Calculated properties

Q: What does DFT (PBEsol) give for BaAg2SnSe4 in P-42c, tetragonal?
A: The mean atomic volume is 26.5 Å³/atom.
Measurements on BaAg2SnSe4 (I222) find a volume of 27.81 Å³/atom (298 K, diffraction).

Task: estimate the r2SCAN meta-GGA result for Ni8As2P in C2/m, monoclinic.
Answer: mean atomic volume 11.4 Å³/atom

Task: estimate the r2SCAN meta-GGA result for Co4NiVS8 in R3m (+1% biaxial strain in the (0001) plane).
Answer: mean atomic volume 15.2 Å³/atom

Task: estimate the PET-OMAD-S (machine-learned potential) result for HfZrTiRuN4 in P2/m, monoclinic.
Answer: mean atomic volume 10.4 Å³/atom

Task: estimate the DFT-LDA result for CsCl-type CoGa (pressure: 15 GPa).
Answer: mean atomic volume 10.5 Å³/atom
Experimentally, CoGa (Pm-3m) at ambient pressure has a volume of 11.98 Å³/atom (diffraction).

Q: What does EAM (force field) give for γ′-Ni3Al in Pm-3m, cubic?
A: The mean atomic volume is 12.1 Å³/atom.

Q: What does r2SCAN meta-GGA give for Nb2InO6 in C2/m, monoclinic (pressure: 4 GPa)?
A: The mean atomic volume is 12.9 Å³/atom.

Task: estimate the SCAN+rVV10 result for CaHF in P4222.
Answer: mean atomic volume 13.3 Å³/atom

Task: estimate the r²SCAN+D3(BJ) result for ordered Ga0.875Al0.125S in P3m1, trigonal (biaxially strained by +2% in the (0001) plane).
Answer: mean atomic volume 22.2 Å³/atom

Task: estimate the r²SCAN+D4 result for C2H8IN in C2/m, monoclinic.
Answer: mean atomic volume 11.4 Å³/atom

Task: estimate the r²SCAN+D3(BJ) result for Ge2H4O2SSe in Pc, monoclinic.
Answer: mean atomic volume 14.3 Å³/atom

Q: What does TM give for Ti2CoAl5 in C2/m, monoclinic?
A: The mean atomic volume is 14.8 Å³/atom.